Simulation summary

With G0W0@r2SCAN, we obtain for Zn3TeS2 [Cc] a calculated electronic energy gap E_g in the G0W0 approximation of 2.95 eV. Calculations on Li2SnTeO6 [Pnn2] with G0W0@r2SCAN yield a calculated electronic energy gap E_g in the G0W0 approximation of 5.12 eV. In the lab, Li2SnTeO6 (Pnn2) shows a band gap of 4.0 eV.